We ran PET-OMat-S (machine-learned potential) on hexagonal AlMo4GeC2 in P-6m2, hexagonal and found that its volume is 13.4 Å3/atom.

When tetragonal MnLa2BaS5 in I4/mcm, tetragonal (nonmagnetic calculation) is calculated with r2SCAN meta-GGA, the volume is 23.6 Å3/atom. In the lab, MnLa2BaS5 (I4/mcm) shows a volume of 24.61 Å³/atom (diffraction).

We ran r2SCAN meta-GGA on B19 TiPt in Pmma and found that its volume is 15.4 Å3/atom. In the lab, TiPt (Pm-3m) shows a volume of 16.26 Å³/atom (diffraction).

We ran r2SCAN meta-GGA on trigonal SnPtHf6 in P-3, trigonal and found that its volume is 20.4 Å3/atom.

When tetragonal Al5Cu2 in I4/mmm, tetragonal (ε_biax = -2.25% in the (100) plane) is calculated with DFT (PBEsol), the volume is 14.4 Å3/atom.

When trigonal ordered GaTe0.5Se0.5 in P-3m1, trigonal (P-3m1 ordering, 0% unlike pairs) is calculated with rev-vdW-DF2, the volume is 27.8 Å3/atom.

We ran r²SCAN+rVV10 on WPBi in I4/mmm and found that its volume is 20.3 Å3/atom.

We ran r2SCAN meta-GGA on rock-salt YSe in Fm-3m (at 4.5 GPa) and found that its volume is 22.8 Å3/atom. In experiments on YSe (Fm-3m) at ambient pressure, the volume is 23.76 Å³/atom (diffraction).

When rhombohedral Be4HgSSe4 in R3m, rhombohedral is calculated with DFT (PBEsol), the volume is 18.4 Å3/atom.

We ran DFT (PBEsol) on Ta2Pd4Cu3 in C2/m and found that its volume is 14.0 Å3/atom.

When tetragonal La2Mg in I4/mmm, tetragonal is calculated with BEEF-vdW, the volume is 33.5 Å3/atom.

When trigonal Ta3TiCN3 in P3m1, trigonal is calculated with r2SCAN meta-GGA, the volume is 10.7 Å3/atom.

We ran PET-OMAD-S (machine-learned potential) on orthorhombic Mg2BeSSe2 in Imm2, orthorhombic and found that its volume is 21.6 Å3/atom.

We ran r2SCAN meta-GGA on tetragonal GaMn3 (external pressure of 4 GPa) and found that its volume is 12.5 Å3/atom.

We ran EAM (force field) on tetragonal NiPt2Fe in P4/mmm, tetragonal (uniaxial strain ε = +0.5% along [100]) and found that its volume is 12.7 Å3/atom.

When rhombohedral In7Te10 in R32, rhombohedral (external pressure of 3 GPa) is calculated with DFT (PBEsol), the volume is 31.8 Å3/atom. Experimentally, In7Te10 (R32) at ambient pressure has a volume of 35.52 Å³/atom (diffraction).